{"compound": "cubic F6 Hg1 Mg1 Rb2", "space_group": "#225", "method": "DFT-r2SCAN", "arithmetic mean of the Voigt and Reuss shear moduli [GPa]": 27.06, "aggregate Young's modulus Y (VRH) [GPa]": 71.83, "elastic stiffness constant C11 [GPa]": 115.0, "elastic stiffness constant C12 [GPa]": 46.56, "elastic stiffness constant C44 [GPa]": 23.10}
{"compound": "orthorhombic Al1 Cd3 In2", "space_group": "#65", "system": "under biaxial strain of -3.6% in the (001) plane, other dimensions fixed", "method": "DFT-r2SCAN", "mean distance to the closest neighbouring atom [angstrom]": 2.910, "shortest In–neighbor distance in the first coordination shell [angstrom]": 3.044, "distance from indium to the furthest atom in its first coordination sphere [angstrom]": 3.573}
{"compound": "cubic Ir1 Sb1 Te1", "space_group": "#198", "system": "ε_biax = +2% in the (111) plane", "method": "DFT-HSE06", "remark": "doubtful: two programs disagree under PBEsol", "m_e* [m_e]": 0.68}
{"compound": "triclinic Al5 As1 Ga1 P5", "space_group": "#1", "method": "DFT-r2SCAN", "E_form [eV per atom]": -0.7}
{"compound": "tetragonal HgMoO4 (mercury(II) molybdate)", "space_group": "#88", "method": "r2SCAN+rVV10", "bulk modulus [GPa]": 107}
{"compound": "C18H16Cl2N4Pd", "space_group": "P-1", "system": "at 0.5 GPa", "experimental value": "C18H16Cl2N4Pd (P-1) at ambient pressure: volume = 10.83 Å³/atom (293 K, diffraction)", "method": "HSE06+D3", "volume per atom [Å^3/atom]": 10}
{"compound": "monoclinic As1 S2", "space_group": "#12", "method": "GLLB-SC", "m_e* [m_e]": 0.61}
{"compound": "orthorhombic Co6 Ta5 W1", "space_group": "#71", "method": "DFT-r2SCAN", "remark": "doubtful: a missing or small moment may come from starting with too little spin, or none", "DOS within ~0.4 eV of E_F [states/eV per atom]": 0.903, "arithmetic mean of the Voigt and Reuss shear moduli [GPa]": 54.85, "aggregate Young's modulus Y (VRH) [GPa]": 153.3}
{"compound": "monoclinic Cd1 In1 Li1 Se3", "space_group": "#8", "method": "HSEsol", "calculated energy gap [eV]": 1.9}
{"compound": "Cs3KAg2Sb2", "space_group": "Pm", "method": "PET-MAD-S 1.6+D3(BJ) (machine-learned potential)", "remark": "without LO-TO splitting", "ω_max(Γ) [cm-1]": 190}
{"compound": "monoclinic Mo1 S1 Se3 Ti1", "space_group": "#6", "method": "vdW-DF2", "DOS within ~0.2 eV of E_F [states/eV per atom]": 0.627}
{"compound": "monoclinic Al2 B1 Cu4 In1 S8", "space_group": "#5", "system": "ε_biax = -0.5% in the (001) plane", "method": "TM", "calculated energy gap [eV]": 1.5}
{"compound": "C8H8N2O2", "space_group": "C2/c", "method": "rVV10", "m_e* [m_e]": 2.16}
{"compound": "rhombohedral Cd1 Pb4 S4 Se1", "space_group": "#160", "system": "keeping the MgPb4S4Se lattice", "method": "DFT-PBEsol", "remark": "doubtful", "m_e* [m_e]": 0.22}
{"compound": "triclinic S6 Ti1 Zr1", "space_group": "#2", "method": "DFT-r2SCAN", "remark": "doubtful: it includes the strain energy of another functional's geometry", "E_form [eV per atom]": -1.3}
{"compound": "orthorhombic Cd1 Ge1 Na2 Se2 Te2", "space_group": "#42", "method": "OFR2", "remark": "doubtful: it includes the strain energy of another functional's geometry", "E_form [eV per atom]": -0.6}
{"compound": "Ba3Nb2TiO9", "space_group": "P-3m1", "system": "at 20 GPa", "method": "DFT-r2SCAN", "calculated energy gap [eV]": 0.0}
{"compound": "Zr3Mn2Pd", "space_group": "P4/mmm", "method": "AM05", "calculated energy gap [eV]": 0.0}
{"compound": "TaPt", "space_group": "Pm-3m", "method": "DFT (LDA)", "remark": "without LO-TO splitting", "ω_max(Γ) [cm-1]": 44}
{"compound": "orthorhombic Cd1 S2 Se3 Zn4", "space_group": "#44", "system": "ε_biax = -1% in the (100) plane", "method": "DFT-r2SCAN", "calculated lowest direct bandgap [eV]": 1.836}
{"compound": "Mn2CoIn", "space_group": "F-43m", "system": "+2.4% biaxial strain in the (001) plane", "method": "PET-OMat-S (machine-learned potential)", "energy difference ΔE with respect to the unstrained lattice [meV per atom]": 2.735, "⟨σ_∥⟩ (tension positive) [GPa]": 1.927}
{"compound": "HfSn2S6", "space_group": "P-31m", "method": "HSE06+D3(BJ)", "calculated energy gap [eV]": 1.5}
{"compound": "PtPdIn4", "space_group": "P4/mmm", "method": "DFT-r2SCAN", "E_form [eV per atom]": -0.5}
{"compound": "rhombohedral Bi1 Ca1 Fe2 O6", "space_group": "#146", "system": "(0001)-layered antiferromagnetic order", "method": "MS-B86bl", "remark": "doubtful: it includes the strain energy of another functional's geometry", "energy relative to the ferromagnetically initialized state [meV per Fe atom]": 210.5}